Experiment gives undoped Li2O (Fm-3m) a band gap of 8.0 eV. With PBEsol+D3(BJ), we obtain for an arsenic-for-oxygen substitution (AsO) in anticotunnite Li$_2$O (site fraction 1/16) a calculated largest energy gap near the Fermi level of 3.511 eV and a calculated ε(lowest unoccupied) − ε(highest occupied) of 0.381 eV.